PdK2Se2 [C2/m, no. 12] was studied in r2SCAN meta-GGA, where its lattice constant a equals 8.328 Å, its lattice constant b equals 9.680 Å and its lattice constant c equals 3.771 Å.

RuFe5Ti3Si3 [Imm2, no. 44] was studied in HSE06 hybrid DFT, where its lattice constant a equals 4.020 Å, its lattice constant b equals 12.06 Å, its lattice constant c equals 5.691 Å, its density equals 7.322 g/cm³, its mean distance to the nearest neighbour equals 2.427 Å and its mean distance from Si to its 14 nearest neighbours equals 2.626 Å.

Within HSE06 hybrid DFT, a sheet of SnHf2S5Se is found to have a lattice constant a of 3.671 Å, a lattice constant b of 19.16 Å and a height between the outermost atoms of 3.208 Å.

Within r2SCAN meta-GGA, orthorhombic gallium sesquiselenide is found to have a lattice constant a of 3.856 Å, a lattice constant b of 11.65 Å and a lattice constant c of 5.633 Å.

Within r2SCAN meta-GGA, Ga2TaSr3O9 [P-3m1, no. 164] is found to have a lattice constant a of 5.550 Å and a lattice constant c of 6.856 Å.

As(S) in SnCdAg2S2Se2 [Fmm2, no. 42] (1 in 8) was studied in r2SCAN meta-GGA, where its lattice constant a equals 8.239 Å, its lattice constant b equals 8.363 Å, its lattice constant c equals 12.23 Å, its mean distance from the doped site to its 4 nearest neighbours equals 2.568 Å and its change in volume per atom equals 0.424 %.

AgYSe2 [P-421m, no. 113] was studied in HSE06 hybrid DFT, where its lattice constant a equals 6.777 Å, its lattice constant c equals 4.279 Å, its density equals 5.994 g/cm³, its mean distance to the nearest neighbour equals 2.746 Å and its shortest distance between two atoms equals 2.710 Å. Experiment gives AgYSe2 (orthorhombic, AgErSe2 type, P212121) a density of 5.79 g/cm³ (X-ray density).

Within r²SCAN+rVV10, Pd(In) (3-fold site) in In3Se4 [R-3m, no. 166] (1 in 12) is found to have a lattice constant a of 3.974 Å, a lattice constant c of 37.88 Å, a mean distance from the doped site to its 3 nearest neighbours of 2.580 Å and a change in volume per atom of -2.114 %.

cobalt phosphoselenide [P213, no. 198] was studied in r2SCAN meta-GGA, where its lattice constant a equals 5.583 Å.

Si(N) (site 3 of 7) in Sc4Y3N7 [Imm2, no. 44] (1 in 14) was studied in r2SCAN meta-GGA, where its lattice constant a equals 3.349 Å, its lattice constant b equals 4.768 Å, its lattice constant c equals 23.54 Å, its mean distance from the doped site to its 6 nearest neighbours equals 2.535 Å and its change in volume per atom equals 4.679 %.

Within DFT (PBEsol), Si(Ge) in Rh2NpGe2 [I4/mmm, no. 139] (10% Si) is found to have a lattice constant a of 4.041 Å, a lattice constant c of 10.39 Å, a mean distance from the doped site to its 5 nearest neighbours of 2.382 Å and a change in volume per atom of -0.672 %.

Within r2SCAN meta-GGA, IrMn2N [P-6m2, no. 187] is found to have a lattice constant a of 2.651 Å, a lattice constant c of 6.601 Å and a density of 13.07 g/cm³.

Cu2Te2O5Cl2 [P-4, no. 81] was studied in r2SCAN meta-GGA (remark: not the ground state), where its lattice constant a equals 7.693 Å and its lattice constant c equals 6.324 Å. In the lab, it shows a = 7.591, c = 6.318 Å (25 K, Rietveld refinement of powder neutron diffraction).

Ag substituting for Zn (site 2 of 2) in Mg4Zn3O7 [I4/mmm] (6.67% Ag) was studied in r2SCAN meta-GGA, where its lattice constant a equals 2.989 Å, its lattice constant c equals 30.01 Å, its mean distance from the doped site to its 6 nearest neighbours equals 2.265 Å and its change in volume per atom equals 0.946 %.

Within r2SCAN meta-GGA, W(Ta) (site 1 of 3) in VTa6C7 [R-3m, no. 166] (16.7% W) is found to have a lattice constant a of 3.123 Å, a lattice constant c of 53.26 Å, a mean distance from the doped site to its 6 nearest neighbours of 2.193 Å and a change in volume per atom of -1.015 %.

S substituting for P (site 2 of 2) in Hg2Ge2P3As [C2] (1 in 12) was studied in r2SCAN meta-GGA, where its lattice constant a equals 12.41 Å, its lattice constant b equals 5.806 Å, its lattice constant c equals 5.845 Å, its mean distance from the doped site to its 4 nearest neighbours equals 2.643 Å and its change in volume per atom equals 1.543 %.

Ti(Nb) in Al3PdNb2 [P63/mmc, no. 194] (1 in 12) was studied in r2SCAN meta-GGA, where its lattice constant a equals 5.205 Å, its lattice constant c equals 7.963 Å, its mean distance from the doped site to its 16 nearest neighbours equals 3.022 Å and its change in volume per atom equals 0.002 %.

Within HSE06 hybrid DFT, HfFr4Te4 [Fmm2, no. 42] is found to have a lattice constant a of 11.19 Å, a lattice constant b of 11.19 Å, a lattice constant c of 15.59 Å, a density of 5.382 g/cm³, a mean distance to the nearest neighbour of 3.282 Å and a mean distance from Hf to its 4 nearest neighbours of 2.723 Å.

A (10-11) film of GaIn2Sr4 (about 14 Å thick (on the ordered crystal's own axes)) was studied in DFT (PBEsol), where its lattice constant a equals 5.582 Å, its lattice constant b equals 18.63 Å, its mean distance to the nearest neighbour equals 3.323 Å and its height between the outermost atoms equals 12.79 Å.

Within r2SCAN meta-GGA, BiIn2SbTe4 [P2/m, no. 10] (remark: doubtful: the cell's symmetry or starting geometry may have kept it from a lower structure) is found to have a lattice constant a of 7.803 Å, a lattice constant b of 4.530 Å and a lattice constant c of 7.914 Å.

Within r2SCAN meta-GGA, Cd(Tl) in VTlCs2Se4 [I-42m, no. 121] (1 in 4) is found to have a lattice constant a of 8.624 Å, a lattice constant c of 7.592 Å, a mean distance from the doped site to its 4 nearest neighbours of 2.737 Å and a change in volume per atom of -2.051 %.

Y substituting for Ba in Ba2NbIrO6 [Fm-3m] (1 in 6) was studied in r2SCAN meta-GGA, where its lattice constant a equals 8.127 Å, its mean distance from the doped site to its 12 nearest neighbours equals 2.758 Å and its change in volume per atom equals 0.100 %.

GaAlP2 [P21/m] was studied in r2SCAN meta-GGA, where its lattice constant a equals 6.671 Å, its lattice constant b equals 3.853 Å and its lattice constant c equals 6.823 Å.

Nb(V) (9-fold site) in V3SrO7 [Pmmn, no. 59] (1 in 12) was studied in r2SCAN meta-GGA, where its lattice constant a equals 5.281 Å, its lattice constant b equals 10.50 Å, its lattice constant c equals 5.448 Å, its mean distance from the doped site to its nearest neighbour equals 1.769 Å and its change in volume per atom equals 1.034 %.

Ir(Pt) in L12 Ni3Pt (1 in 8) was studied in r2SCAN meta-GGA, where its lattice constant a equals 3.622 Å, its mean distance from the doped site to its 12 nearest neighbours equals 2.545 Å and its change in volume per atom equals -0.138 %.

Within r2SCAN meta-GGA, a B-on-Zn substitution in stannite Cu₂ZnSiTe₄ (1 in 4) is found to have a lattice constant a of 5.955 Å, a lattice constant c of 11.74 Å, a mean distance from the doped site to its 4 nearest neighbours of 2.347 Å and a change in volume per atom of -2.138 %.

Nb(Sn) in copper zinc tin sulphide [Pmn21, no. 31] (1 in 4) was studied in r2SCAN meta-GGA, where its lattice constant a equals 7.622 Å, its lattice constant b equals 6.577 Å, its lattice constant c equals 6.289 Å, its mean distance from the doped site to its 4 nearest neighbours equals 2.369 Å and its change in volume per atom equals -0.615 %.

Ba2Ca2SbBiS [I4mm, no. 107] was studied in r2SCAN meta-GGA, where its lattice constant a equals 5.268 Å and its lattice constant c equals 18.17 Å.

Within r2SCAN meta-GGA, MgNi4Zn [F-43m] is found to have a lattice constant a of 6.645 Å.

Within r2SCAN meta-GGA, InHf2 [P21/m, no. 11] is found to have a lattice constant a of 4.146 Å, a lattice constant b of 4.454 Å, a lattice constant c of 7.356 Å, a density of 12.02 g/cm³, a mean distance to the nearest neighbour of 3.043 Å and a mean distance from Hf to its 10 nearest neighbours of 3.116 Å.

Sr2CaBN3 [P4/mmm] was studied in HSE06 hybrid DFT, where its lattice constant a equals 3.704 Å, its lattice constant c equals 8.446 Å, its density equals 3.842 g/cm³, its mean distance to the nearest neighbour equals 1.975 Å and its shortest distance between two atoms equals 1.344 Å.

F(O) (next to 1 Ge and 1 Si) in GeSiN2O [Pc, no. 7] (1 in 8) was studied in HSE06 hybrid DFT, where its lattice constant a equals 5.118 Å, its lattice constant b equals 8.138 Å, its lattice constant c equals 5.736 Å, its mean distance from the doped site to its 2 nearest neighbours equals 2.020 Å and its change in volume per atom equals 0.943 %.